Formula & Space group & System & experimental value & Method & Calculated energy band gap [eV] \\
\hline
Ba6Sr2MgCa3 & Imm2 & +0.75% uniaxial strain along [100] & - & HSE06 hybrid DFT & 0.0 \\
WMoGeSi3 & Amm2 & - & - & DFT-LDA & 0.0 \\
CsScCdF6 & P312 & - & - & evGW0@r²SCAN & 9.5 \\
Hg4SSe2Te & Cmmm & on the lattice of Eu4SSe2Te & - & HSE06 hybrid DFT & 0.0 \\
TiPtZn & Cmcm & on the lattice of HfPtZn & - & HSE03 & 0.0 \\
In2AlP3 & P63mc & - & - & HSE06 hybrid DFT & 2.0 \\
YCu5Te & P4/mmm & - & - & HSE06 hybrid DFT & 0.0 \\
InGaN2 & P3m1 & -1% uniaxial strain along [0001] & In0.5Ga0.5N (alloy, wurtzite, P63mc): band gap 1.75 eV (film, 295 K, optical absorption) & HSE06 hybrid DFT & 1.5 \\
half-Heusler NbIrGe & - & +3% uniaxial strain along [111] & - & HSE06 hybrid DFT & 1.2 \\
InGa2AlSb4 & Amm2 & -2% biaxial strain in the (100) plane & - & B3LYP & 1.1 \\
Hf2TaN3 & Immm & - & - & HSE03+SOC & 0.0 \\
BaBiO2I & I4mm & - & - & GLLB-SC & 3.8 \\
ordered MgS0.5Se0.5 & R-3m & -0.5% biaxial strain in the (0001) plane & - & RS-DDH & 3.1 \\
Co4Mn3Fe & Im-3m & - & - & HSE06 hybrid DFT & 0.0 \\
LiLaO2 & R-3m & - & - & optPBE-vdW & 3.2 \\
V4CrFe3 & C2 & - & - & HSE06 hybrid DFT & 0.0 \\
Al4TeSeS2 & R3m & - & - & vdW-DF3-opt2 & 0.5 \\
stannite Ag2ZnSiSe4 & I-42m & - & - & HSE06 hybrid DFT & 1.4 \\
MgZnSSe & Pmm2 & +2% biaxial strain in the (001) plane & - & PBEsol+D3(BJ) & 1.9 \\
AgAuAl2O4 & P-6m2 & - & - & sX-LDA & 1.6 \\
Ga4BP5 & R3m & - & - & r²SCAN+D3(BJ)-ATM & 1.0 \\
ScTiN & P-6m2 & - & - & r²SCAN+D3(BJ)-ATM & 0.0 \\
AuPd4In & P3m1 & on the lattice of AuAg4In & - & r²SCAN+SOC & 0.0 \\
double perovskite LiLa2NbO6 & - & +1% biaxial strain in the (001) plane, other dimensions held & - & HISS & 5.8 \\
RbCuCl2 & C2/m & - & - & HISS & 5.5 \\
SnSiO4 & Cmmm & +2% uniaxial strain along [001], other dimensions held & - & r2SCAN meta-GGA & 2.7 \\
Li2ZnGeTe4 & I-4 & - & - & HISS+SOC & 1.8 \\
ordered In0.25Al0.75N & P3m1 & - & - & r²SCANh & 2.5 \\
chalcopyrite CdSnAs2 & I-42d & +1% uniaxial strain along [110] & unstrained CdSnAs2 (chalcopyrite, I-42d): band gap 0.26 eV (0 K) & DFT (PBEsol) & 0.0 \\
AgCu2PS4 & Pmn21 & -0.8% biaxial strain in the (001) plane & - & B3PW91 & 2.8 \\
MgCuInTe2S & Cm & - & - & GW (G0W0@HSE06) & 0.8 \\
HfTi2Ga3 & P-3m1 & - & - & PBEsol+SOC & 0.0 \\